Computed values

cubic RuTlCs2F6 (Fm-3m), (110) surface plane, 9.8 Å film / DFT (r2SCAN) / total magnetic moment per atom: 0.10 μB per atom
monoclinic Ga3AlIn2Te5Se (Cm) / PET-OMAD-S+D3(BJ) (machine-learned potential) / bulk elastic modulus: 31 GPa
tetragonal CuZr4P (P4/mcc), B_P defect, 1 in 4 / hybrid DFT (HSE06) / electronic density of states near the Fermi level (within about 0.4 eV): 0.715 states/eV per atom
PtNi3 (I4/mmm) / PBEsol+SOC / total magnetic moment per atom: 0.57 μB per atom; vs lab value: Ni0.75Pt0.25 (alloy): saturation moment per atom 0.44 μB
reidite (zirconium orthosilicate) (I41/a), Se_Si defect, 1 in 4 / DFT (r2SCAN) / energy of substitution: 8.58 eV
monoclinic Ga5Zn2Ti5 (C2/m), v_Ti⁰ defect (next to 6 Ga, 2 Ti and 4 Zn), 36-atom cell, from the pure elements / MACE-MPA-0 (machine-learned potential) / energy of formation: 1.63 eV
tetragonal CaSr3S4 (P4/mmm), (110) surface plane, 11.8 Å film / r²SCAN+D3(BJ)-ATM / ionisation energy: 4.78 eV
trirutile Bi2MgO6, Nb_Mg defect, 1 in 4 / hybrid DFT (HSE06) (remark: doubtful) / M_tot per cell: 0.250 Bohr magnetons / highest spin moment of any atom: 0.027 Bohr magnetons
wurtzite InP (P63mc) / DFT (r2SCAN) / unit-cell parameter a: 4.168 angstrom / cell parameter along the c axis: 6.845 angstrom; vs lab value: InP (P63mc): a = 4.142, c = 6.801 Å (nanostructure, X-ray diffraction)
orthorhombic WNb3C4 (Fmm2) / RPA@r²SCAN / ΔE_mix vs. P-6m2 WC and P-6m2 NbC: 14.37 meV per atom
orthorhombic Sn3AlLa4 (Pmm2) / DFT (r2SCAN) / electronic density of states near the Fermi level (within about 0.4 eV): 0.791 states/eV per atom
trigonal IrBaSbO6 (P312) / DFT (PBEsol) / G_VRH: 36.72 GPa / Hill-averaged Young's modulus: 97.50 GPa / C11: 191.5 GPa / C12: 105.1 GPa / C13: 55.08 GPa / C33: 102.8 GPa
tetragonal AgMgSr6 (I4/mmm), (100) surface plane, 14.3 Å film / MACE-MPA-0 (machine-learned potential) / specific surface energy: 0.32 J/m2
orthorhombic Au3CuTiZr (Imm2) / BEEF-vdW (remark: doubtful: it includes the strain energy of another functional's geometry) / E_f: -0.34 eV atom⁻¹
rhombohedral Pb2AlNaO6 (R3) / hybrid DFT (HSE06) / electron effective mass: 0.27 mₑ
orthorhombic Pb3SeTe2 (Pmmn), (010) surface plane, 6.4 Å film / hybrid DFT (HSE06) / ionisation energy: 4.74 eV
NbS2 (R3m), sheet, 4 layers / r²SCAN+D3(BJ) / WF: 5.43 eV
orthorhombic In3As2Sb (Pmm2), Sb_In⁰ defect (site 3 of 4), 24-atom cell, from the pure elements / vdW-DF3-opt1 (remark: doubtful: it includes the strain energy of another functional's geometry) / energy of formation: 1.40 eV
Cd3SSe2 (Cc), (010) surface, 12.7 Å film / hybrid DFT (HSE06) / calculated lowest direct bandgap: 2.098 eV
AlAu2, film with its surfaces parallel to the (110) planes, about 8 Å thick / DFT (LDA) (remark: doubtful) / WF: 4.73 eV
TiPt7 (I4/mmm), (100) surface, 5.8 Å film / SG4 (remark: doubtful: it includes the strain energy of another functional's geometry) / specific surface energy: 2.50 J/m2
tetragonal Fe4RuTi5 (P4/mmm), (110) surface plane, 4.2 Å film / DFT (PBEsol) / WF: 4.38 eV
cubic Pd2ZrMg (Fm-3m), (110) surface plane, 9.2 Å film / hybrid DFT (HSE06) / WF: 3.88 eV
cubic AlCuGe (F-43m) / DFT (r2SCAN) / electronic density of states near the Fermi level (within about 0.4 eV): 0.228 states/eV per atom
tetragonal Pt6HfY (P4/mmm), v_Y⁰ defect, 32-atom cell / BEEF-vdW / electronic density of states near the Fermi level (within about 0.4 eV): 0.649 states/eV per atom
monoclinic Ag7Au3 (C2/m), (001) surface plane, 14.3 Å film / DFT (PBEsol) / specific surface energy: 1.26 J/m2
KZrTe2 (R3m), (11-20) surface, 6.1 Å film / MACE-MPA-0 (machine-learned potential) / specific surface energy: 0.32 J/m2
monoclinic SnMnCa2Se4 (P2/m), v_Mn⁰ defect, 32-atom cell / DFT (PBEsol) (remark: doubtful: the moment doesn't fit the electron count, so bands are partly filled on this k-mesh) / M_tot per cell: 13.12 Bohr magnetons / highest spin moment of any atom: 4.366 Bohr magnetons
triclinic cobalt pyroborate (P-1), Cd_Co defect (site 2 of 2), 1 in 8 / hybrid DFT (HSE06) / unit-cell parameter a: 3.217 angstrom / lattice parameter b: 6.197 angstrom / cell parameter along the c axis: 9.384 angstrom / average of the 6 shortest interatomic distances from the doping site: 2.269 angstrom / relative variation of the volume per atom: 2.822 %
rhombohedral Ga2In2STe3 (R3m), (11-20) surface plane, 10.4 Å film / hybrid DFT (HSE06) / electronic density of states near the Fermi level (within about 0.2 eV): 0.176 states/eV per atom
ScSb3Se4Te2 (Cm) / DFT (r2SCAN) (remark: doubtful: it includes the strain energy of another functional's geometry) / E_f: -0.64 eV atom⁻¹
orthorhombic Al4Ga2La (Cmmm) / DFT (r2SCAN) / atomic volume: 19.2 Å^3/atom